Sr2Co3O5 (C2/m)
functional: PBE+U
cell length a: 8.061 Å
b-axis length: 7.024 Å
c lattice constant: 10.07 Å
lattice angle β of the conventional cell: 101.4 °

TaWMo2Se8 (P-6m2)
functional: PBE+D3(BJ)
cell length a: 3.317 Å
c lattice constant: 25.39 Å
calculated density: 8.157 g/cc
⟨d$_{NN}$⟩: 2.547 Å
smallest first-neighbour distance of molybdenum: 2.534 Å
first-shell Mo bond distance (max.): 2.536 Å

Ni20Sn3C6 (Fm-3m)
functional: DFT (PBE)
cell length a: 10.58 Å

ReO3-type AlF$_{3}$
functional: DFT (PBEsol)
cell length a: 3.627 Å
calculated density: 2.924 g/cc
⟨d$_{NN}$⟩: 1.813 Å
smallest first-neighbour distance of fluorine: 1.813 Å
first-shell F bond distance (max.): 1.813 Å
observed: AlF3 (R-3c): density = 3.07 g/cm³ (288 to 298 K)

Al8GaInAs10 (Cm, no. 8)
functional: DFT (PBE)
cell length a: 21.22 Å
b-axis length: 4.092 Å
c lattice constant: 11.54 Å
calculated density: 3.960 g/cc
⟨d$_{NN}$⟩: 2.486 Å
lattice angle β of the conventional cell: 105.8 °

PbZnS$_{2}$ (R$\bar{3}$m, #166), biaxially strained by -3% in the (0001) plane
functional: rev-vdW-DF2
cell length a: 3.807 Å
c lattice constant: 47.35 Å
calculated density: 5.643 g/cc
⟨d$_{NN}$⟩: 2.478 Å
smallest first-neighbour distance of lead: 2.667 Å
first-shell Pb bond distance (max.): 2.667 Å

Ta$_{6}$CN$_{5}$ (P2/m, #10), under 6 GPa pressure
functional: DFT (PBEsol)
cell length a: 5.334 Å
b-axis length: 3.098 Å
c lattice constant: 7.538 Å
calculated density: 15.56 g/cc
⟨d$_{NN}$⟩: 2.163 Å
smallest first-neighbour distance of nitrogen: 2.167 Å

Ag$_{3}$Cu$_{2}$NiSn$_{2}$ (Pmm2, #25), biaxially strained by -1.5% in the (010) plane
functional: DFT (PBEsol)
cell length a: 4.402 Å
b-axis length: 5.751 Å
c lattice constant: 4.943 Å
calculated density: 9.909 g/cc
⟨d$_{NN}$⟩: 2.688 Å
smallest first-neighbour distance of nickel: 2.628 Å

GaAl$_{5}$N$_{6}$ (P31m, #157)
functional: DFT (PBE)
cell length a: 5.442 Å
c lattice constant: 5.061 Å
calculated density: 3.693 g/cc
⟨d$_{NN}$⟩: 1.907 Å
smallest first-neighbour distance of nitrogen: 1.894 Å
first-shell N bond distance (max.): 1.983 Å

In$_{2}$Ga$_{2}$S$_{3}$Se (Pm, #6)
functional: DFT (PBE)
cell length a: 4.993 Å
b-axis length: 3.880 Å
c lattice constant: 10.27 Å
calculated density: 4.543 g/cc
⟨d$_{NN}$⟩: 2.471 Å
lattice angle β of the conventional cell: 90.73 °

HgZnSSe (R3m, #160)
functional: DFT (PBE)
cell length a: 4.106 Å
c lattice constant: 20.63 Å
calculated density: 6.235 g/cc
⟨d$_{NN}$⟩: 2.486 Å
smallest first-neighbour distance of selenium: 2.467 Å
first-shell Se bond distance (max.): 2.654 Å

pyrite-type SiP$_{2}$
functional: DFT (PBEsol)
cell length a: 5.693 Å
calculated density: 3.241 g/cc
⟨d$_{NN}$⟩: 2.237 Å
observed: a = 5.704 Å (cubic pyrite-type, powder X-ray diffraction)

Nb2WMoS8 (Pmm2)
functional: r2SCAN+D3(BJ)
cell length a: 3.258 Å
b-axis length: 12.18 Å
c lattice constant: 5.652 Å
calculated density: 5.347 g/cc
⟨d$_{NN}$⟩: 2.417 Å
smallest first-neighbour distance of tungsten: 2.404 Å

CoAgCu (Imm2, #44), under 3 GPa pressure
functional: DFT (PBEsol)
cell length a: 2.625 Å
b-axis length: 3.548 Å
c lattice constant: 8.180 Å
calculated density: 10.04 g/cc
⟨d$_{NN}$⟩: 2.546 Å

TiF$_{2}$Br$_{2}$ (Cmmm, #65), biaxially strained by -0.8% in the (010) plane
functional: PBE+D3(BJ)
cell length a: 3.880 Å
b-axis length: 16.09 Å
c lattice constant: 3.875 Å
calculated density: 3.372 g/cc
⟨d$_{NN}$⟩: 2.125 Å
smallest first-neighbour distance of titanium: 1.938 Å

CuRu$_{2}$P$_{2}$I$_{2}$ (F$\bar{4}$3m, #216), -1% uniaxial deformation along [111]
functional: DFT (PBE)
cell length a: 10.61 Å
calculated density: 6.469 g/cc
⟨d$_{NN}$⟩: 2.368 Å
smallest first-neighbour distance of phosphorus: 2.311 Å
first-shell P bond distance (max.): 2.425 Å

Na$_{2}$CoSn$_{2}$O$_{6}$ (Fdd2, #43)
functional: PBE+U
cell length a: 7.837 Å
b-axis length: 22.45 Å
c lattice constant: 8.396 Å

PdAs$_{2}$ (I4/mmm, #139)
functional: PBE+D3(BJ)
cell length a: 2.989 Å
c lattice constant: 11.41 Å
calculated density: 8.352 g/cc
⟨d$_{NN}$⟩: 2.705 Å
smallest first-neighbour distance of palladium: 2.705 Å
first-shell Pd bond distance (max.): 2.989 Å
observed: PdAs2 (Pa-3): density = 7.9 g/cm³

RbFeVF$_{6}$ (Imma, #74)
functional: PBE+U
cell length a: 7.321 Å
b-axis length: 7.665 Å
c lattice constant: 10.66 Å

Nb2Mo2Ge3Si5 (Amm2)
functional: DFT (r2SCAN)
cell length a: 9.273 Å
b-axis length: 4.644 Å
c lattice constant: 8.135 Å
calculated density: 6.977 g/cc
⟨d$_{NN}$⟩: 2.660 Å

Pb3TiF10 (Pmmm)
functional: DFT (PBE)
cell length a: 3.829 Å
b-axis length: 6.915 Å
c lattice constant: 7.445 Å
calculated density: 7.240 g/cc
⟨d$_{NN}$⟩: 2.298 Å

goethite (HFeO$_{2}$) (Pnma, #62), biaxially strained by +2% in the (010) plane
functional: DFT (PBE)
cell length a: 10.22 Å
b-axis length: 2.988 Å
c lattice constant: 4.748 Å
calculated density: 4.071 g/cc
⟨d$_{NN}$⟩: 1.441 Å
smallest first-neighbour distance of hydrogen: 0.987 Å
observed: HFeO2 (Pnma): a = 9.951, b = 3.018, c = 4.598 Å (273 K, diffraction, on the paper's own axes); unstrained HFeO2 (goethite (α), Pnma): density = 4.3 g/cm³

Hf$_{5}$ZrN$_{6}$ (P$\bar{6}$m2, #187), biaxially strained by -3% in the (0001) plane
functional: DFT (r2SCAN)
cell length a: 3.048 Å
c lattice constant: 16.52 Å
calculated density: 13.34 g/cc
⟨d$_{NN}$⟩: 2.227 Å
smallest first-neighbour distance of nitrogen: 2.217 Å
first-shell N bond distance (max.): 2.264 Å

Rh$_{2}$NiAgAl$_{12}$ (I4/mmm, #139)
functional: DFT (PBEsol)
cell length a: 3.995 Å
c lattice constant: 30.04 Å
calculated density: 4.821 g/cc
⟨d$_{NN}$⟩: 2.666 Å
smallest first-neighbour distance of silver: 2.661 Å
first-shell Ag bond distance (max.): 2.825 Å

Ba$_{2}$HfZrO$_{6}$ (P4/mmm, #123), +1.5% uniaxial deformation along [001]
functional: DFT (PBEsol)
cell length a: 4.160 Å
c lattice constant: 8.472 Å
calculated density: 7.253 g/cc
⟨d$_{NN}$⟩: 2.257 Å
smallest first-neighbour distance of hafnium: 2.080 Å
first-shell Hf bond distance (max.): 2.101 Å

PbZnSe$_{2}$ (Cm, #8)
functional: r2SCAN+rVV10
cell length a: 11.87 Å
b-axis length: 4.053 Å
c lattice constant: 4.618 Å
calculated density: 6.441 g/cc
⟨d$_{NN}$⟩: 2.506 Å
lattice angle β of the conventional cell: 92.17 °

Eu$_{5}$Si$_{2}$Bi$_{2}$ (Cmce, #64)
functional: PBE+U
cell length a: 16.60 Å
b-axis length: 8.539 Å
c lattice constant: 8.350 Å

HfZrSe3Te, sheet
functional: DFT (PBEsol)
cell length a: 3.762 Å
b-axis length: 6.517 Å
⟨d$_{NN}$⟩: 2.687 Å
thickness t measured between outermost atomic centres: 3.415 Å
smallest first-neighbour distance of hafnium: 2.632 Å
first-shell Hf bond distance (max.): 2.885 Å

Ca$_{2}$Ni$_{7}$P$_{4}$ (Pmn2$_{1}$, #31)
functional: DFT (PBE)
cell length a: 3.685 Å
b-axis length: 9.182 Å
c lattice constant: 10.35 Å
observed: a = 3.703, b = 9.209, c = 10.378 Å (diffraction, on the paper's own axes)

W2TiGeSi5 (I4mm)
functional: DFT (PBEsol)
cell length a: 3.206 Å
c lattice constant: 24.11 Å
calculated density: 8.423 g/cc
⟨d$_{NN}$⟩: 2.620 Å
smallest first-neighbour distance of silicon: 2.606 Å
first-shell Si bond distance (max.): 2.806 Å

Ta2RhCoAl4 (R-3m), at 12 GPa
functional: DFT (PBE)
cell length a: 4.308 Å
c lattice constant: 20.96 Å
calculated density: 9.340 g/cc
⟨d$_{NN}$⟩: 2.600 Å
average distance from the Ta site to its 14 nearest neighbors: 2.808 Å

AlP (P6$_{3}$/mmc, #194), under 2 GPa pressure
functional: rev-vdW-DF2
cell length a: 3.918 Å
c lattice constant: 6.844 Å
calculated density: 2.115 g/cc
⟨d$_{NN}$⟩: 2.262 Å
average distance from the P site to its 3 nearest neighbors: 2.262 Å
observed: AlP (zincblende, F-43m) at ambient pressure: density = 2.42 g/cm³ (298 K)